{"compound": "cubic Li₂AgPb", "space_group": "F4̄3m", "lab value": "a = 6.678 Å (Li2EX series)", "method": "DFT-PBEsol", "ρ_calc [g/cm3]": 7.484, "average distance from each atom to its closest neighbor [Å]": 2.873, "a-axis length [Å]": 6.634, "mean distance between the lead site and the 8 closest atoms [Å]": 2.873}
{"compound": "orthorhombic AuCoSn₂", "space_group": "Pmma", "method": "DFT-PBEsol", "ρ_calc [g/cm3]": 10.66, "average distance from each atom to its closest neighbor [Å]": 2.570, "a-axis length [Å]": 5.352, "unit-cell parameter b [Å]": 3.974, "lattice constant c [Å]": 7.223, "mean distance between the cobalt site and the 8 closest atoms [Å]": 2.587}
{"compound": "PdFe", "space_group": "Pm-3m", "method": "DFT (LDA)", "remark": "not the ground state", "ρ_calc [g/cm3]": 10.35, "average distance from each atom to its closest neighbor [Å]": 2.567, "a-axis length [Å]": 2.964, "mean distance between the palladium site and the 8 closest atoms [Å]": 2.567}
{"compound": "trigonal IrCu₂", "space_group": "P3̄m1", "method": "DFT-r2SCAN", "ρ_calc [g/cm3]": 13.91, "average distance from each atom to its closest neighbor [Å]": 2.552, "a-axis length [Å]": 2.642, "lattice constant c [Å]": 6.308, "mean distance between the iridium site and the 12 closest atoms [Å]": 2.643}